Calculated properties

r²SCAN run on Hf5Ga2B3 (space group No. 166), using the Hf5Ga2C3 cell parameters finished: average nearest-neighbor distance ⟨dNN⟩ = 2.412 Å, mean bond length between the B site and its 6 nearest neighbours = 2.318 Å
PET-OMAD-S (machine-learned potential) run on Sr3PtAl2InSb2 (space group No. 38) finished: atomic volume = 26 Å³/atom
rMS-RPBEl run on Li2InICl2 (space group No. 121) finished: theoretical minimum direct energy gap = 3.046 eV
MACE-MPA-0 (machine-learned potential) run on CuAl2O4 spinel, under uniaxial strain of +0.5% in the [111] direction finished: elastic strain energy = 0.185 meV atom⁻¹, applied uniaxial stress (σ > 0 for tension) = 1.209 GPa
HSE run on PbHfO3 (space group No. 194) finished: theoretical minimum direct energy gap = 4.149 eV [measured: PbHfO3 (perovskite, Pbam): band gap = 3.4 eV (optical measurement)]
PBEsol+DMFT run on TaRhCo4 (space group No. 216) finished: theoretical band-gap energy = 0.0 eV
LDA run on Ta4Ir5Sb5 (space group I-4) finished: theoretical band-gap energy = 0.9 eV
PBEsol+DMFT run on Zr2RuGe2 (space group P4/mbm) finished: theoretical band-gap energy = 0.0 eV
AM05 run on Nb3CrAl2C2 (space group P3m1) finished: DOS near EF (about ±0.2 eV) = 0.438 states/eV per atom
MS-B86bl run on Sc3Se2S (space group No. 71) finished: theoretical band-gap energy = 0.0 eV
HISS run on W2MoCo3 (space group No. 25) finished: theoretical band-gap energy = 0.0 eV
r²SCAN run on NaAu2PO4 (space group No. 121) finished: formation energy = -1.3 eV per atom